First-principles data

## Li3Nb3MoRu4Ge4 (R3m)
DFT-HSE06 results
calculated smallest direct gap: 1.52 eV
crystallographic density D_x: 8.39 g/cm3
decomposition energy (negative if stable): -8 meV/atom

## Ni1 P4 Si3 (I-42m)
DFT-r2SCAN results
lattice thermal conductivity along the a axis at room temperature from the Boltzmann transport equation with r2SCAN: 48.62 W m-1 K-1
κ_lat,b (300 K, BTE, r2SCAN): 48.62 W m-1 K-1
lattice thermal conductivity along the c axis at room temperature (BTE, r2SCAN): 41.94 W m-1 K-1
r2SCAN BTE mean free path Λ_50 at 50% thermal conductivity accumulation at room temperature: 228.2 nm
Tr(κ_L)/3 of the isotopically pure material at room temperature (BTE, r2SCAN functional): 48.30 W m-1 K-1
r2SCAN BTE 4ph share of heat-carrying phonon scattering at room temperature: 4.5 %
experiment: thermal conductivity 10 W/(m K) (polycrystal, 300 K, PPMS thermal transport option)